{"formula": "Hf2InN", "sg": "R3m", "xc": "DFT-r2SCAN", "formation energy [eV per atom]": -1.12}
{"formula": "C11b Cr2Al", "sg": "I4/mmm", "case": "-0.8% biaxial strain in the (110) plane", "xc": "DFT-HSE06", "lowest optical phonon at the zone centre (negative if imaginary) [cm⁻¹]": 251.8}
{"formula": "orthorhombic Hg4BeSe4Te", "sg": "Imm2, #44", "xc": "MACE-MPA-0 (machine-learned potential)", "formation energy [eV per atom]": -0.24}
{"formula": "L10 VRh", "xc": "DFT-HSE06", "theoretical band gap [eV]": 0.00}
{"formula": "MgSc2Ni", "sg": "P4/mmm", "xc": "DFT-PBEsol", "resistivity times mean free path, ρλ (mean over directions) [10⁻¹⁶ Ω m²]": 12.19, "resistivity times mean free path, ρλ (in the basal plane) [10⁻¹⁶ Ω m²]": 11.87, "resistivity times mean free path, ρλ (along c) [10⁻¹⁶ Ω m²]": 12.86, "Poisson's ratio (Hill average)": 0.296, "longitudinal speed of sound in a polycrystal [km/s]": 5.295, "transverse speed of sound in a polycrystal [km/s]": 2.849}
{"formula": "hexagonal SrAuBi", "sg": "P-6m2, #187", "xc": "DFT-HSE06", "volume [Å³ per atom]": 30.8, "experiment": "SrAuBi (P63/mmc): volume 28.80 Å³/atom (diffraction)"}
{"formula": "tetragonal Cu4TiS4", "sg": "I-42m, #121", "xc": "HISS+SOC", "theoretical band gap [eV]": 2.68}
{"formula": "monoclinic Ca3Sn2PbTe6", "sg": "C2/m, #12", "case": "+0.5% biaxial strain in the (001) plane", "xc": "DFT-PBEsol", "lowest optical phonon at the zone centre (negative if imaginary) [cm⁻¹]": 24.77}
{"formula": "tetragonal SrWO4", "xc": "DFT-HSE06", "theoretical band gap [eV]": 6.07}
{"formula": "trigonal LaCu2P2", "sg": "P-3m1, #164", "xc": "HSE03", "theoretical band gap [eV]": 0.00}
{"formula": "orthorhombic PbSn3Te3Se", "sg": "Amm2, #38", "xc": "MACE-MPA-0 (machine-learned potential)", "formation energy [eV per atom]": -0.36}
{"formula": "hexagonal LaPtCu4", "sg": "P-6m2, #187", "xc": "PET-OMAD-S (machine-learned potential)", "remark": "without LO-TO splitting", "highest zone-center phonon frequency [cm⁻¹]": 231}
{"formula": "cubic W2MnRu", "sg": "Fm-3m, #225", "xc": "PET-OMat-S (machine-learned potential)", "remark": "without LO-TO splitting", "highest zone-center phonon frequency [cm⁻¹]": 124}
{"formula": "trigonal HfRuI6", "sg": "P-31m, #162", "xc": "DFT (LDA)", "remark": "without LO-TO splitting", "highest zone-center phonon frequency [cm⁻¹]": 215}
{"formula": "antiperovskite Sr3SnO", "sg": "Pm-3m", "xc": "DFT-PBEsol", "volume [Å³ per atom]": 26.5}
{"formula": "orthorhombic TiCu4Al", "sg": "Cmmm, #65", "xc": "DFT-PBEsol", "density of states within about 0.2 eV of the Fermi level [states/eV per atom]": 0.302, "shear modulus (Hill average) [GPa]": 59.70, "Young's modulus (Hill average) [GPa]": 158.8, "Drude plasma energy (mean over directions) [eV]": 3.613, "resistivity times mean free path, ρλ (mean over directions) [10⁻¹⁶ Ω m²]": 18.08, "Poisson's ratio (Hill average)": 0.330}
{"formula": "Sc3Ru2Al", "sg": "P4/mmm", "xc": "optB88-vdW", "density of states within about 0.2 eV of the Fermi level [states/eV per atom]": 0.521}
{"formula": "rhombohedral YTa3Al8", "sg": "R3m, #160", "xc": "DFT-PBEsol", "elastic constant C33 [GPa]": 199.0, "elastic constant C44 [GPa]": 94.80, "Poisson's ratio (Hill average)": 0.229, "longitudinal speed of sound in a polycrystal [km/s]": 5.797, "transverse speed of sound in a polycrystal [km/s]": 3.438, "elastic Debye temperature [K]": 445.6}
{"formula": "tetragonal SrCa2LaIr", "sg": "P4/mmm, #123", "xc": "DFT-HSE06", "volume [Å³ per atom]": 37.4}
{"formula": "trigonal RbCu3TeSe", "sg": "P3m1, #156", "xc": "DFT-PBEsol", "remark": "doubtful", "static dielectric constant": 8.4}
{"formula": "tetragonal Nb3Te2", "sg": "I4/mmm, #139", "case": "-1% biaxial strain in the (001) plane", "xc": "r²SCAN+D3(BJ)", "lattice constant a [Å]": 3.457, "lattice constant c [Å]": 18.39, "density [g/cm³]": 8.067, "mean distance to the nearest neighbour [Å]": 2.867, "shortest distance from Te to its first shell of neighbours [Å]": 2.865, "longest distance from Te to its first shell of neighbours [Å]": 3.007}
{"formula": "tetragonal TaNbRu", "sg": "I4mm, #107", "xc": "DFT-PBEsol", "lowest optical phonon at the zone centre (negative if imaginary) [cm⁻¹]": 140.3}
{"formula": "tetragonal Pd3Au", "sg": "I4/mmm, #139", "case": "at 2 GPa", "xc": "r²SCAN+SOC", "volume [Å³ per atom]": 15.3}
{"formula": "orthorhombic Au2AgZn", "sg": "Cmmm, #65", "xc": "DFT (LDA)", "formation energy [eV per atom]": -0.13}
{"formula": "tetragonal ordered Cd0.25Zn0.75Te", "sg": "P-4m2, #115", "case": "+1.6% biaxial strain in the (001) plane", "xc": "DFT-PBEsol", "energy relative to the unstrained cell [meV/atom]": 2.636, "mean in-plane stress, positive in tension [GPa]": 0.884}
{"formula": "MgZn3S3Te", "sg": "P3m1", "case": "on the lattice of CdZn3S3Te", "xc": "evGW@r²SCAN", "theoretical band gap [eV]": 1.74}
{"formula": "orthorhombic BaMgAuGa2", "sg": "Imm2, #44", "xc": "DFT-HSE06", "density of states within about 0.2 eV of the Fermi level [states/eV per atom]": 0.414}
{"formula": "rhombohedral Sr2P", "sg": "R-3m, #166", "xc": "r²SCAN+rVV10", "volume [Å³ per atom]": 42.1}
{"formula": "triclinic ordered CuIn0.5Al0.5Se0.5S1.5", "sg": "P1, #1", "xc": "DFT-PBEsol", "remark": "doubtful", "static dielectric constant": 11.4}
{"formula": "L12 ZrRh3", "xc": "DFT-r2SCAN", "lowest optical phonon at the zone centre (negative if imaginary) [cm⁻¹]": 153.0, "electron-phonon coupling constant λ": 0.426, "electrons' mean free path at 300 K [nm]": 7.309}
{"formula": "tetragonal Ga4NP2Sb", "sg": "P-4m2, #115", "xc": "TM", "volume [Å³ per atom]": 19.4}
{"formula": "monoclinic Au2AgNiIn2", "sg": "C2, #5", "case": "+1% biaxial strain in the (010) plane", "xc": "DFT-r2SCAN", "lowest optical phonon at the zone centre (negative if imaginary) [cm⁻¹]": 33.07}